Task: estimate the DFT-HSE06 result for tetragonal ordered Hg0.2Zn0.8S (I-4, tetragonal).
Answer: theoretical energy band gap 2.62 eV

Task: estimate the DFT-HSE06 result for cubic Ba3Ge4Se (P-43m, cubic).
Answer: theoretical energy band gap 1.16 eV

Q: What does r2SCAN+rVV10 give for hexagonal H3SiAsO6 (P63, hexagonal)?
A: The theoretical energy band gap is 4.75 eV.

Q: What does DFT-HSE06 give for monoclinic Rb3VO(CO3)(O2)2 (Cm, monoclinic)?
A: The theoretical energy band gap is 4.13 eV.

Q: What does DFT-HSE06 give for delafossite AgFeO2 (R-3m, rhombohedral)?
A: The theoretical energy band gap is 2.41 eV.
Experiment gives AgFeO2 (R-3m) an optical gap of 1.82 eV (3-layer polytype, powder, diffuse reflectance).

Q: What does DD-r2SCANH give for hexagonal AlP3O9 (P-6c2, hexagonal)?
A: The theoretical energy band gap is 10.37 eV.

Q: What does r2SCAN+rVV10 give for rhombohedral MnPdI (R3m, rhombohedral)?
A: The theoretical energy band gap is 0.00 eV.

Task: estimate the DFT-HSE06 result for Li3LaAs2 (P-3m1).
Answer: theoretical energy band gap 0.86 eV

Q: What does DFT-r2SCAN give for orthorhombic CaCo2BeB2 (Cmmm, orthorhombic)?
A: The theoretical energy band gap is 0.00 eV.

Task: estimate the DFT-HSE06 result for tetragonal TlTcO4 (I41/amd, tetragonal).
Answer: theoretical energy band gap 3.27 eV

Q: What does DFT-HSE06 give for rock-salt NaBr?
A: The theoretical energy band gap is 5.41 eV.
When it is measured, the band gap is 7.1 eV.

Task: estimate the DFT-PBE result for monoclinic NbAs2 (C2/m, monoclinic).
Answer: theoretical energy band gap 0.00 eV
Experimentally, it has a band gap of 0 eV (a metal, no gap).

Task: estimate the DFT-HSE06 result for monoclinic TiV2O7 (P21/m, monoclinic).
Answer: theoretical energy band gap 3.55 eV

Q: What does DFT-HSE06 give for rhombohedral LiAlTe2 (R3m, rhombohedral)?
A: The theoretical energy band gap is 1.10 eV.

Q: What does DFT-HSE06 give for monoclinic BaPdSc2Se6 (C2/m, monoclinic)?
A: The theoretical energy band gap is 0.60 eV.

Task: estimate the DFT-HSE06 result for Sr4BiBr5 (Immm).
Answer: theoretical energy band gap 1.80 eV

Q: What does DFT-HSE06 give for monoclinic KAs2Te (C2/m, monoclinic)?
A: The theoretical energy band gap is 1.49 eV.

Task: estimate the DFT-HSE06 result for rhombohedral LuBiCd2O6 (R-3, rhombohedral).
Answer: theoretical energy band gap 2.60 eV

Task: estimate the DFT-HSE06 result for tetragonal Ba3AuBiI2 (P4/mmm, tetragonal).
Answer: theoretical energy band gap 1.51 eV

Q: What does DFT-HSE06 give for rhombohedral Ni2FeSbO6 (R3, rhombohedral)?
A: The theoretical energy band gap is 3.29 eV.

Task: estimate the DFT-HSE06 result for CeSnI6 (P-31c).
Answer: theoretical energy band gap 0.88 eV

Q: What does DFT-r2SCAN give for tetragonal NaAuF4 (P42/m, tetragonal)?
A: The theoretical energy band gap is 3.20 eV.

Q: What does DFT-r2SCAN give for tetragonal AcI3 (I4/m, tetragonal)?
A: The theoretical energy band gap is 2.88 eV.

Q: What does DFT-r2SCAN give for triclinic AlSi2O5F (P1, triclinic)?
A: The theoretical energy band gap is 6.60 eV.